Relaxed structures from a DFT study of Al on Sn's site in SnO2 (P42/mnm); neutral

They can include metastable forms, forms that only their symmetry keeps from distorting, and reference structures, such as a clean host or a free molecule. Many lattices were held, and may come from another functional.

A supercell with the defect (1 Al, 48 O and 23 Sn atoms, net moment 1 μB), relaxed in r2SCAN:
72
Lattice="9.5296 0 0 0 9.5296 0 0 0 9.6208" pbc="T T T"
Al 0 0 0
Sn 4.765 0 0
O 1.383 1.383 0
O 6.199 1.47 0
O 3.288 3.288 0
O 8.06 3.33 0
Sn 0 4.765 0
Sn 4.765 4.765 0
O 1.47 6.199 0
O 6.242 6.242 0
O 3.33 8.06 0
O 8.147 8.146 0
O 8.64 0.889 1.494
O 0.89 8.64 1.492
O 3.828 0.915 1.6
Sn 2.352 2.353 1.589
Sn 7.177 2.353 1.591
O 0.915 3.829 1.601
O 5.699 3.831 1.6
O 3.831 5.698 1.6
O 8.614 5.702 1.6
Sn 2.354 7.175 1.59
Sn 7.177 7.178 1.589
O 5.701 8.615 1.601
Sn 0 0.001 3.161
Sn 4.765 0 3.205
O 6.24 1.442 3.2
O 1.452 1.453 3.21
O 3.3 3.3 3.192
O 8.088 3.29 3.2
Sn -0.001 4.765 3.205
Sn 4.765 4.764 3.197
O 1.44 6.241 3.199
O 6.229 6.23 3.192
O 3.288 8.089 3.199
O 8.077 8.077 3.21
O 3.85 0.933 4.811
O 8.613 0.917 4.811
Sn 2.389 2.389 4.81
Sn 7.157 2.373 4.81
O 0.934 3.85 4.81
O 5.693 3.836 4.811
O 3.836 5.693 4.81
O 8.596 5.68 4.811
Sn 7.141 7.141 4.811
Sn 2.372 7.157 4.811
O 0.917 8.613 4.81
O 5.68 8.596 4.81
Sn 4.765 -0.001 6.416
O 6.241 1.44 6.422
O 1.453 1.452 6.411
O 3.3 3.3 6.429
O 8.089 3.288 6.422
Sn 0.001 4.765 6.416
Sn 4.764 4.765 6.424
O 1.442 6.24 6.421
O 6.229 6.229 6.429
O 3.29 8.088 6.421
O 8.078 8.077 6.411
Sn 0 0 6.46
O 3.829 0.915 8.02
Sn 2.352 2.352 8.032
Sn 7.176 2.354 8.031
O 0.915 3.828 8.021
O 5.698 3.831 8.021
O 3.831 5.699 8.021
O 8.615 5.701 8.02
Sn 2.353 7.177 8.03
Sn 7.178 7.177 8.032
O 5.702 8.615 8.021
O 8.64 0.889 8.129
O 0.889 8.641 8.127

A supercell with the defect (1 Al, 128 O and 63 Sn atoms, net moment 1 μB), relaxed in r2SCAN:
192
Lattice="-9.5296 -9.5296 0 9.5296 -9.5296 0 0 -9.5296 12.8278" pbc="T T T"
O -1.473 -15.723 0
Sn -0.004 -14.286 0
O -3.305 -12.834 0
O 1.455 -12.833 0
O -6.193 -11.003 0
O -1.456 -10.986 0
O 3.304 -10.985 0
Sn -4.757 -9.534 0
Sn 0 -9.53 0
Sn 4.757 -9.525 0
O -8.144 -8.143 0
O -3.304 -8.074 0
O 1.456 -8.073 0
O 6.193 -8.056 0
O -6.236 -6.237 0
O -1.455 -6.226 0
O 3.305 -6.225 0
Sn -4.765 -4.765 0
Sn 0.004 -4.773 0
Sn 4.765 -4.765 0
O -3.293 -3.292 0
O 1.473 -3.336 0
O -1.385 -1.387 0
Al 0 0 0
O -0.893 -18.167 1.479
O -8.637 -10.421 1.48
Sn -2.356 -16.703 1.587
Sn 2.354 -16.705 1.584
O -3.831 -15.227 1.603
O 0.922 -15.222 1.595
O -5.698 -13.362 1.603
O -0.92 -13.362 1.608
O 3.839 -13.369 1.598
Sn -7.174 -11.886 1.588
Sn -2.381 -11.911 1.606
Sn 2.381 -11.91 1.605
Sn 7.175 -11.884 1.584
O 0.924 -10.453 1.609
O 5.694 -10.45 1.595
O -3.831 -10.448 1.608
O -5.694 -8.609 1.595
O -0.924 -8.606 1.609
O 3.831 -8.611 1.608
Sn -2.38 -7.149 1.605
Sn 2.381 -7.148 1.606
O -3.838 -5.69 1.598
O 0.92 -5.698 1.607
O -0.921 -3.837 1.595
Sn 0 -19.059 3.128
O -3.291 -17.617 3.193
O 1.452 -17.607 3.197
O -1.441 -15.769 3.193
O 3.302 -15.758 3.188
Sn -4.765 -14.294 3.196
Sn 0.002 -14.296 3.205
Sn 4.765 -14.295 3.203
O -8.088 -12.821 3.193
O -3.306 -12.835 3.209
O 1.458 -12.837 3.209
O 6.228 -12.831 3.189
O -6.238 -10.972 3.194
O -1.455 -10.986 3.213
O 3.308 -10.988 3.209
O 8.078 -10.982 3.197
Sn -4.767 -9.527 3.205
Sn 0 -9.529 3.22
Sn 4.767 -9.532 3.205
O -3.308 -8.071 3.209
O 1.456 -8.073 3.213
O -1.458 -6.222 3.209
O 3.306 -6.224 3.209
Sn -0.002 -4.763 3.205
O 0.921 -19.979 4.77
O -0.921 -18.139 4.77
O 3.841 -18.131 4.808
Sn -2.377 -16.682 4.8
Sn 2.386 -16.674 4.8
O -3.837 -15.222 4.803
O 0.929 -15.217 4.808
O 5.69 -15.219 4.811
O -5.693 -13.367 4.804
O -0.927 -13.373 4.809
O 3.84 -13.37 4.81
O 8.601 -13.371 4.808
Sn -7.152 -11.907 4.8
Sn -2.381 -11.911 4.815
Sn 2.381 -11.911 4.816
Sn 7.144 -11.915 4.8
O -3.843 -10.456 4.809
O 0.924 -10.453 4.829
O 5.689 -10.457 4.808
O -0.924 -8.606 4.828
O 3.844 -8.603 4.809
Sn -2.381 -7.148 4.816
Sn 2.382 -7.148 4.815
O 0.927 -5.686 4.809
O -1.458 -20.518 6.403
Sn 0 -19.059 6.38
O -3.305 -17.604 6.407
O 1.458 -17.6 6.403
O -6.221 -15.751 6.417
O -1.455 -15.755 6.407
O 3.308 -15.751 6.411
Sn -4.764 -14.294 6.409
Sn 0 -14.294 6.414
Sn 4.764 -14.294 6.419
O -8.075 -12.834 6.407
O -3.308 -12.837 6.416
O 1.455 -12.834 6.421
O 6.221 -12.837 6.411
O -6.224 -10.985 6.407
O -1.458 -10.989 6.425
O 3.305 -10.985 6.421
Sn -4.765 -9.53 6.414
Sn 0 -9.529 6.447
Sn 4.765 -9.53 6.414
O -3.305 -8.074 6.421
O 1.458 -8.071 6.425
O -1.454 -6.225 6.421
Sn 0 -4.765 6.414
O -0.927 -22.903 8.018
Sn -2.381 -21.441 8.013
Sn 2.381 -21.44 8.012
O -3.844 -19.986 8.019
O 0.924 -19.982 7.999
O -5.688 -18.131 8.02
O -0.924 -18.136 7.999
O 3.843 -18.133 8.018
Sn -7.144 -16.673 8.028
Sn -2.381 -16.678 8.012
Sn 2.381 -16.678 8.013
Sn 7.152 -16.682 8.028
O -8.601 -15.217 8.02
O -3.84 -15.219 8.017
O 0.927 -15.215 8.019
O 5.693 -15.222 8.024
O -5.69 -13.37 8.017
O -0.928 -13.371 8.019
O 3.837 -13.367 8.024
Sn -2.385 -11.915 8.028
Sn 2.377 -11.906 8.028
O -3.841 -10.457 8.019
O 0.921 -10.45 8.057
O -0.921 -8.609 8.057
Sn 0.002 -23.826 9.623
O -3.306 -22.365 9.619
O 1.458 -22.367 9.618
O -1.456 -20.516 9.615
O 3.308 -20.518 9.618
Sn -4.767 -19.057 9.623
Sn 0 -19.059 9.607
Sn 4.767 -19.061 9.623
O -8.078 -17.606 9.63
O -3.308 -17.601 9.618
O 1.455 -17.603 9.615
O 6.238 -17.617 9.634
O -6.228 -15.758 9.639
O -1.458 -15.752 9.619
O 3.306 -15.754 9.619
O 8.088 -15.768 9.634
Sn -4.765 -14.294 9.624
Sn -0.002 -14.292 9.623
Sn 4.765 -14.294 9.632
O -3.302 -12.83 9.639
O 1.441 -12.82 9.635
O -1.452 -10.982 9.63
O 3.291 -10.971 9.635
Sn 0 -9.53 9.7
O 0.922 -24.752 11.232
O -0.92 -22.891 11.22
O 3.839 -22.899 11.229
Sn -2.381 -21.44 11.222
Sn 2.38 -21.439 11.223
O -3.831 -19.978 11.22
O 0.924 -19.982 11.219
O 5.694 -19.979 11.232
O -5.694 -18.139 11.233
O -0.924 -18.136 11.219
O 3.831 -18.14 11.22
Sn -7.175 -16.704 11.244
Sn -2.38 -16.679 11.223
Sn 2.381 -16.678 11.222
Sn 7.174 -16.703 11.24
O -3.839 -15.22 11.229
O 0.92 -15.227 11.22
O 5.698 -15.227 11.225
O -0.922 -13.366 11.232
O 3.831 -13.361 11.225
Sn -2.354 -11.883 11.244
Sn 2.356 -11.886 11.241
O 8.637 -18.168 11.348
O 0.893 -10.421 11.348

A supercell with the defect (1 Al, 48 O and 23 Sn atoms, net moment 1 μB), relaxed in HSE06:
72
Lattice="9.5124 0 0 0 9.5124 0 0 0 9.5805" pbc="T T T"
O 1.361 1.361 0
O 6.18 1.468 0
O 3.274 3.274 0
O 8.045 3.323 0
Sn 4.768 4.768 0
Sn 9.502 4.766 0
O 1.468 6.18 0
O 6.225 6.225 0
O 3.323 8.045 0
O 8.081 8.081 0
Al 9.393 9.393 0
Sn 4.765 9.502 0
O 8.625 0.885 1.482
O 0.887 8.626 1.481
O 3.795 0.914 1.58
Sn 7.169 2.339 1.583
Sn 2.415 2.416 1.641
O 0.913 3.797 1.581
O 5.678 3.818 1.594
O 3.818 5.678 1.594
O 8.601 5.68 1.601
Sn 2.339 7.169 1.583
Sn 7.161 7.161 1.584
O 5.679 8.601 1.601
Sn 0.008 0.008 3.133
O 6.216 1.444 3.186
O 1.467 1.467 3.184
O 3.318 3.318 3.218
O 8.073 3.278 3.185
Sn 4.78 4.78 3.189
Sn 9.508 4.751 3.193
O 1.443 6.217 3.186
O 6.231 6.231 3.183
O 3.278 8.073 3.185
O 8.067 8.067 3.191
Sn 4.751 9.508 3.193
O 3.836 0.928 4.79
O 8.611 0.921 4.79
Sn 2.376 2.376 4.79
Sn 7.144 2.363 4.79
O 0.928 3.836 4.79
O 5.702 3.846 4.79
O 3.846 5.702 4.79
O 8.585 5.67 4.79
Sn 2.363 7.144 4.79
Sn 7.148 7.148 4.79
O 0.921 8.611 4.79
O 5.67 8.585 4.79
Sn 0.008 0.008 6.448
O 6.217 1.443 6.395
O 1.467 1.467 6.396
O 3.318 3.318 6.363
O 8.073 3.278 6.396
Sn 4.78 4.78 6.391
Sn 9.508 4.751 6.388
O 1.444 6.216 6.395
O 6.231 6.231 6.397
O 3.278 8.073 6.396
O 8.067 8.067 6.39
Sn 4.751 9.508 6.387
Sn 2.416 2.415 7.94
O 3.797 0.913 7.999
Sn 7.169 2.339 7.998
O 0.914 3.795 8
O 5.678 3.818 7.986
O 3.818 5.678 7.986
O 8.601 5.679 7.979
Sn 2.339 7.169 7.998
Sn 7.161 7.161 7.996
O 5.679 8.601 7.979
O 8.626 0.887 8.1
O 0.885 8.625 8.099

A supercell with the defect (1 Al, 48 O and 23 Sn atoms, net moment 1 μB), relaxed in PBEsol:
72
Lattice="9.5435 0 0 0 9.5435 0 0 0 9.6478" pbc="T T T"
Al 0 0 0
Sn 4.772 0 0
O 1.389 1.389 0
O 6.208 1.476 0
O 3.292 3.292 0
O 8.067 3.335 0
Sn 0 4.772 0
Sn 4.772 4.772 0
O 1.476 6.208 0
O 6.252 6.252 0
O 3.335 8.067 0
O 8.155 8.155 0
O 8.655 0.888 1.499
O 0.889 8.655 1.497
O 3.836 0.915 1.606
Sn 2.351 2.352 1.589
Sn 7.191 2.353 1.596
O 0.914 3.837 1.606
O 5.707 3.837 1.604
O 3.837 5.707 1.605
O 8.629 5.707 1.606
Sn 2.354 7.19 1.596
Sn 7.192 7.192 1.589
O 5.707 8.629 1.606
Sn 0 0 3.167
Sn 4.772 0 3.214
O 6.25 1.446 3.21
O 1.457 1.457 3.22
O 3.303 3.303 3.198
O 8.098 3.293 3.21
Sn 0 4.772 3.214
Sn 4.772 4.771 3.205
O 6.241 6.241 3.198
O 1.444 6.252 3.209
O 3.292 8.099 3.209
O 8.086 8.087 3.22
O 3.859 0.935 4.824
O 8.628 0.916 4.824
Sn 2.394 2.394 4.824
Sn 7.168 2.376 4.824
O 5.699 3.844 4.825
O 0.935 3.859 4.824
O 3.844 5.699 4.823
O 8.609 5.685 4.824
Sn 7.149 7.149 4.824
Sn 2.376 7.168 4.824
O 0.916 8.628 4.824
O 5.685 8.609 4.824
Sn 4.772 0 6.434
O 6.252 1.444 6.439
O 1.457 1.457 6.427
O 3.303 3.303 6.45
O 8.099 3.292 6.439
Sn 0 4.772 6.434
Sn 4.771 4.772 6.443
O 6.241 6.241 6.45
O 1.446 6.25 6.438
O 3.293 8.098 6.438
O 8.087 8.086 6.427
Sn 0 0 6.48
O 3.837 0.914 8.042
O 0.915 3.836 8.042
O 5.707 3.837 8.043
O 3.837 5.707 8.044
O 8.629 5.707 8.042
O 5.707 8.629 8.042
Sn 2.352 2.351 8.059
Sn 7.19 2.354 8.052
Sn 2.353 7.191 8.052
Sn 7.192 7.192 8.059
O 0.888 8.655 8.149
O 8.655 0.889 8.151
